KNaMnF4 (Amm2) by PBEsol+U -> calculated bandgap 3.20 eV
HgS4Zn3 (P3m1) by PBE0@PBE -> calculated bandgap 2.66 eV
BeCdP4Si2 (I-4) by r²SCAN -> calculated bandgap 1.64 eV
NbWS3Te (P3m1), on the lattice of NbVS3Te by r²SCAN -> calculated bandgap 0.00 eV
Pb2SnTiO6 (Pmm2) by PW91 -> calculated bandgap 1.89 eV
O4SiTi (Cmmm) by GGA-PBE -> calculated bandgap 1.14 eV
GaAl4PAs4 (R3m), -2% biaxial strain in the (0001) plane by HSEsol -> calculated bandgap 1.69 eV
LiCl (P63mc), -2.4% biaxial strain in the (0001) plane, other dimensions held by GW (G0W0 from LDA) -> calculated bandgap 9.10 eV [observed: unstrained LiCl (phase not stated): band gap 9.4 eV (minimum gap)]
HfPtSe4 (P2/m) by rev-vdW-DF2 (remark: doubtful: the gap is so narrow that the bands may be crossed or inverted) -> calculated bandgap 0.06 eV
BaO6SrTi2 (P4mm) by r²SCAN -> calculated bandgap 2.38 eV [observed: BaO6SrTi2 (alloy, Pm-3m): band gap 3.46 eV (film, optical absorption edge)]
LaYCu2Sb4 (P4mm), +2.4% biaxial strain in the (110) plane by GGA-PBEsol -> calculated bandgap 0.00 eV
Cs5NaSe3 (P-62m) by GGA-PBE -> calculated bandgap 1.26 eV
LuPtIn2 (P4/mmm) by GGA-PBE -> calculated bandgap 0.00 eV
MgZnO2 (Pmm2), Pmm2 order by HSE06@PBE -> calculated bandgap 3.34 eV [observed: Mg0.5Zn0.5O (alloy): band gap 4.5 eV (film, metastable solid solution)]
N2NbTa (P-6m2), under uniaxial strain of +3.6% in the [1-100] direction, other dimensions fixed by WC -> calculated bandgap 0.00 eV
CeOPRu (P4/nmm), at 10 GPa by GGA-PBEsol -> calculated bandgap 0.00 eV [observed: CeOPRu (P4/nmm) at ambient pressure: band gap 0 eV (a metal, no gap)]
Al2PtTi (Pmc21) by GGA-PBEsol -> calculated bandgap 0.00 eV
rutile O2V (P42/mnm), uniaxial strain ε = +2.4% along [001] by r²SCAN -> calculated bandgap 0.00 eV [observed: unstrained O2V (phase not stated): band gap 0.6 eV (insulating phase)]
fluorite CaF2, uniaxial strain ε = +1% along [001] by GW (G0W0 from PBE) -> calculated bandgap 10.62 eV [observed: unstrained CaF2 (fluorite, Fm-3m): band gap 12.0 eV]
Pb2HfTiO6 (R3m) by r2SCAN0 -> calculated bandgap 5.16 eV
Co3Fe5Pt2 (P4/mmm) by WC -> calculated bandgap 0.00 eV
BiSbTe3, free-standing 2D crystal by GGA-PBE -> calculated bandgap 0.77 eV
Bi2FeO6Sc (R3), (0001) biaxial strain, ε∥ = +2%, ε⊥ = 0 by HSE -> calculated bandgap 3.31 eV
InAlN2 (P3m1) by GGA-PBE -> calculated bandgap 1.00 eV [observed: Al0.5In0.5N (alloy, wurtzite, P63mc): optical gap 2.56 eV (film, sputtered on sapphire, degenerate n-type 10^20-10^21 cm-3, Burstein-Moss shifted)]
Sc2In2GaN5 (R3m), +3% uniaxial strain along [0001], other dimensions held by r²SCAN -> calculated bandgap 1.26 eV
Bi2RuFeO6 (R3) by HSEsol (remark: doubtful) -> calculated bandgap 0.00 eV
Al4InSb5 (R3m) by HSE -> calculated bandgap 1.58 eV
GaAlO3 (R3m) by LDA -> calculated bandgap 1.90 eV [observed: GaAlO3 (alloy, R-3c): band gap 6.45 eV (film, XPS energy-loss onset)]
SSe4Zn5 (R3m), +1% (0001) biaxial strain by GGA-PBE -> calculated bandgap 1.39 eV [observed: ZnS0.2Se0.8 (P63mc): band gap 2.84 eV (nanostructure, UV-vis absorption edge)]
CrN6Nb4Ta (P3m1), using the TiTaNb4N6 cell parameters by LDA -> calculated bandgap 0.00 eV
SeSnTe (P3m1), (0001) biaxial strain, ε∥ = +2%, ε⊥ = 0 by LDA -> calculated bandgap 0.00 eV
HfSnTe4 (I-4), +2.4% biaxial strain in the (001) plane, other dimensions held by optB88-vdW -> calculated bandgap 0.31 eV